compound  symmetry  system  theory  E$_{f}$ [eV per atom]  experiment
AgCoF$_{3}$  #65  -  r2SCAN+U  -1.8  -
Ba$_{2}$NiCoO$_{6}$  #51  -  r²SCAN  -2.0  -
MnFeF$_{6}$  #113  -  r2SCAN+U  -2.7  -
SiHBr$_{3}$  #19  -  r2SCAN+D4  -0.7  -
CuAlSnS$_{4}$  #63  -  r²SCAN  -0.7  -
RuClF$_{4}$  #12  -  r2SCAN+rVV10  -1.7  -
TaRh$_{2}$Zn  #225  -  r²SCAN  -0.6  -
LaMg$_{2}$Ag  #166  -  r²SCAN  -0.2  -
Ba2SrI6  P-3  -  r2SCAN+rVV10  -2.0  -
Pt$_{5}$C$_{2}$O$_{2}$Cl$_{10}$  #2  -  r2SCAN+D4  -0.6  -
filled skutterudite LaRu$_{4}$As$_{12}$  #204  -  r²SCAN  -0.6  -
LaF$_{3}$  #194  -  r²SCAN  -4.5  LaF3 (P-3c1): formation enthalpy -4.5704 eV/atom
(H3O)Sr(HSO4)(SO4)  P-1  -  r2SCAN+rVV10  -1.7  -
WCr3B4  Imm2  no spin  GGA-PBE  -0.5  -
Li$_{2}$CuSiO$_{4}$  #121  -  r²SCAN  -2.2  -
Tl$_{2}$GeSiTe$_{4}$  #121  -  r2SCAN+rVV10  -0.2  -
Mn$_{4}$FeRu  #65  -  r²SCAN  0.0  -
CaGdAgS$_{3}$  #12  -  r2SCAN+rVV10  -1.8  -
YMo$_{2}$Si$_{2}$C  #123  -  r²SCAN  -0.5  -
PaNiSi  #194  -  r²SCAN  -0.7  -
YPd$_{3}$S$_{4}$  #223  NM calculation  r²SCAN  -1.0  -
CsMnFeP$_{2}$  #67  -  r2SCAN+rVV10  -0.6  -
BaRuF$_{6}$  #148  -  r2SCAN+rVV10  -3.0  -
Ca$_{2}$CrWO$_{6}$  #2  -  r2SCAN+U  -2.8  -
Mn$_{3}$B$_{10}$  #12  -  r²SCAN  -0.2  -
BaLaScO$_{4}$  #129  -  r²SCAN  -3.5  -
Hf$_{3}$Si  #221  -  GGA-PBE  -0.3  -
Ni$_{11}$Be$_{7}$P$_{2}$  #12  -  r²SCAN  -0.4  -
LiNiRhGa4  P4/mmm  -  r²SCAN  -0.5  -
Lu$_{2}$I$_{3}$Cl$_{3}$  #146  -  r2SCAN+rVV10  -2.0  -
Lu$_{3}$TlAs$_{2}$S$_{2}$  #166  -  rev-vdW-DF2  -1.5  -
SiAs2  P-4  -  r2SCAN+rVV10  0.0  SiAs2 (Pbam): formation enthalpy -11.1 kJ/mol (298 K, direct synthesis drop calorimetry)